DFT results

Crystal & Symmetry & System & observed & Theory & Remark & Result \\
\hline
Nb4Ga3Al & Pmm2 & - & - & DFT-r2SCAN & - & density of states within about 0.2 eV of the Fermi level 0.261 states/eV per atom; shear modulus (Hill average) 78.75 GPa; Young's modulus (Hill average) 203.7 GPa; Poisson's ratio (Hill average) 0.293; longitudinal speed of sound in a polycrystal 5.940 km/s; transverse speed of sound in a polycrystal 3.213 km/s \\
VRh$_{2}$Ga intermetallic & I4/mmm & - & - & TASK & - & density of states within about 0.2 eV of the Fermi level 0.521 states/eV per atom; mean Fermi velocity 4.066 10⁵ m/s; spin polarisation near the Fermi level 44.88 %; largest spin moment on one atom 1.300 μB \\
ZrPo & P6$_{3}$/mmc & - & - & PBEsol+SOC & - & density of states within about 0.2 eV of the Fermi level 0.329 states/eV per atom \\
L12 Fe3Pt & Pm-3m & spins up-up-down & Fe3Pt (Pm-3m): ordered moment 2.7 μB (for Fe) & BEEF-vdW & - & density of states within about 0.2 eV of the Fermi level 1.731 states/eV per atom; mean Fermi velocity 1.713 10⁵ m/s; spin polarisation near the Fermi level 26.13 %; largest spin moment on one atom 2.516 μB; energy relative to the parallel start 182.0 meV per Fe atom \\
FeMn$_{2}$PtNi$_{4}$ intermetallic & Pmmm & - & - & DFT-PBEsol & not the ground state; doubtful: it relaxed to a cell whose proportions differ from the given one's by over 8% & density of states within about 0.2 eV of the Fermi level 1.096 states/eV per atom; spin polarisation near the Fermi level 28.41 %; shear modulus (Hill average) 95.84 GPa; Young's modulus (Hill average) 246.6 GPa; largest spin moment on one atom 2.936 μB; Poisson's ratio (Hill average) 0.287 \\
WNi$_{3}$ intermetallic & P6$_{3}$/mmc & - & - & v2-sregTM & - & density of states within about 0.2 eV of the Fermi level 0.960 states/eV per atom \\
W2Si & P-31m & +2% biaxial strain in the (0001) plane, other dimensions held & - & DFT-PBEsol & - & density of states within about 0.2 eV of the Fermi level 0.435 states/eV per atom; energy relative to the unstrained cell 15.46 meV/atom; mean in-plane stress, positive in tension 6.847 GPa \\
CaTcF$_{6}$ (calcium technetium fluoride) & R$\bar{3}$ & - & - & DFT-PBEsol & doubtful: the average over energy may be far from the value at the Fermi level itself, and can even change the other way & density of states within about 0.2 eV of the Fermi level 1.878 states/eV per atom \\
HfCuF$_{6}$ (hafnium copper fluoride) & R$\bar{3}$ & - & - & DFT-PBEsol & - & density of states within about 0.2 eV of the Fermi level 0.556 states/eV per atom; spin polarisation near the Fermi level -100 %; largest spin moment on one atom 0.779 μB \\
MoMnCo$_{6}$ intermetallic & P$\bar{6}$m2 & - & - & DFT-PBEsol & doubtful & density of states within about 0.2 eV of the Fermi level 1.058 states/eV per atom; spin polarisation near the Fermi level -34.86 %; largest spin moment on one atom 2.102 μB \\
GeSc$_{2}$HfO$_{6}$ & P$\bar{6}$m2 & - & - & DFT-r2SCAN & - & density of states within about 0.2 eV of the Fermi level 0.177 states/eV per atom \\
MnCo$_{4}$Al$_{5}$ intermetallic & P4/mmm & +1.5% uniaxial strain along [100], other dimensions held & - & DFT-r2SCAN & doubtful & density of states within about 0.2 eV of the Fermi level 0.338 states/eV per atom; spin polarisation near the Fermi level -1.27 %; largest spin moment on one atom 2.644 μB \\